{"formula": "palmierite-type V2Sr3O8", "measured": "volume 14.10 Å³/atom (diffraction)", "xc": "GGA-PBEsol", "mean atomic volume [Å³/atom]": 14}
{"formula": "Sn3PbTeSe3", "sg": "Amm2, orthorhombic", "xc": "PET-MAD-S 1.6 (machine-learned potential)", "mean atomic volume [Å³/atom]": 30}
{"formula": "Pt3Nb", "sg": "Pmmn, orthorhombic", "case": "under biaxial strain of +1% in the (001) plane", "measured": "unstrained Pt3Nb (P21/m): volume 15.35 Å³/atom (diffraction)", "xc": "PET-OMAD-S (machine-learned potential)", "mean atomic volume [Å³/atom]": 16}
{"formula": "C10H4Cl5NO2S", "sg": "P-1, triclinic", "case": "-3% axial strain in the [001] direction", "measured": "unstrained C10H4Cl5NO2S (P-1): volume 15.86 Å³/atom (294 K, diffraction)", "xc": "rev-vdW-DF2", "mean atomic volume [Å³/atom]": 15}
{"formula": "Pb5STe2Se2", "sg": "Imm2", "case": "+1.5% uniaxial strain along [010]", "xc": "GGA-PBEsol", "mean atomic volume [Å³/atom]": 30}
{"formula": "As2S3", "sg": "P-1, triclinic", "measured": "volume 24.42 Å³/atom (diffraction)", "xc": "MACE-MPA-0+D3(BJ) (machine-learned potential)", "mean atomic volume [Å³/atom]": 24}
{"formula": "Cs3SbBr6", "sg": "Fm-3m, cubic", "xc": "r2SCAN+D4", "mean atomic volume [Å³/atom]": 46}
{"formula": "Pt9RuW2", "sg": "P4/mmm, tetragonal", "xc": "PET-OMat-S (machine-learned potential)", "mean atomic volume [Å³/atom]": 16}
{"formula": "Ba3SiS4O", "sg": "R3m, rhombohedral", "xc": "r²SCAN", "mean atomic volume [Å³/atom]": 28}
{"formula": "TaGe2", "sg": "Pnma", "measured": "TaGe2 (P6222): volume 15.79 Å³/atom (diffraction)", "xc": "PET-MAD-S 1.6 (machine-learned potential)", "mean atomic volume [Å³/atom]": 17}
{"formula": "SiSn", "sg": "P-3m1", "case": "+2% uniaxial strain along [11-20]", "xc": "SG4", "mean atomic volume [Å³/atom]": 27}
{"formula": "WSb2", "sg": "I4/mcm, tetragonal", "xc": "rev-vdW-DF2", "mean atomic volume [Å³/atom]": 22}
{"formula": "PbInTi4N2", "sg": "P-6m2, hexagonal", "xc": "r²SCAN", "mean atomic volume [Å³/atom]": 15}
{"formula": "ReTa2", "sg": "I4/mmm, tetragonal", "xc": "GGA-PBEsol", "mean atomic volume [Å³/atom]": 16}
{"formula": "In2GaBN4", "sg": "R3m", "xc": "r²SCAN", "mean atomic volume [Å³/atom]": 12}
{"formula": "HgZn3S4", "sg": "R3m", "xc": "GGA-PBEsol", "mean atomic volume [Å³/atom]": 21}